Within PW91, AuCuSn2 (No. 44) (remark: doubtful: it includes the strain energy of another functional's geometry) is found to have an E_form of 0.0 eV/atom. Within DFT (PBE), a freestanding sheet of Bi2ScIn3Sb2Te12 is found to have an E_form of -0.3 eV/atom. InGaAl2S6 (No. 146) was studied in PET-OMat-S (machine-learned potential), where its E_form equals -0.7 eV/atom. Bi4S5Te (No. 12) was studied in PBE+D3, where its E_form equals -0.3 eV/atom. Within DFT (PBEsol), GaAlNAs (No. 156) is found to have an E_form of -0.3 eV/atom. HfZr2TaS8 (P2) was studied in MACE-MPA-0 (machine-learned potential) (remark: doubtful: it includes the strain energy of another functional's geometry), where its E_form equals -1.4 eV/atom. When HfOs (Pm-3m) is measured, the formation enthalpy is -93.4 kJ/mol. HfOs (No. 221) was studied in MACE-MPA-0 (machine-learned potential), where its E_form equals -0.7 eV/atom. Within PBE+D3(BJ), BiSbI6 (No. 148) is found to have an E_form of -0.7 eV/atom. In experiments on CuCl (F-43m), the formation enthalpy is -134.7 kJ/mol (zincblende, 298 K). Within PET-OMAD-S+D3(BJ) (machine-learned potential), zinc-blende cuprous chloride is found to have an E_form of -0.4 eV/atom. La2YAlO6 (No. 4) was studied in r2SCAN meta-GGA, where its E_form equals -3.7 eV/atom. CrGeTe2 (No. 164) was studied in PET-OMat-S (machine-learned potential), where its E_form equals 0.0 eV/atom. Within PBE+D3(BJ), Nb3WS4Te4 (R3m) is found to have an E_form of -0.7 eV/atom. Within BLYP, CoNiAl2 (No. 51) (remark: doubtful: it includes the strain energy of another functional's geometry) is found to have an E_form of -0.6 eV/atom. InGa2As3 (No. 44) was studied in DFT (PBEsol), where its E_form equals -0.3 eV/atom. Experiment gives ZrMn2 (P63/mmc) a formation enthalpy of -66.6 kJ/mol, or -0.2301 eV/atom (high-temperature drop calorimetry). Within DFT (PBEsol), C14 ZrMn2 (No. 194) is found to have an E_form of -0.2 eV/atom. Within DFT-LDA, TiMo2 (No. 69) (remark: doubtful: it includes the strain energy of another functional's geometry) is found to have an E_form of -0.1 eV/atom.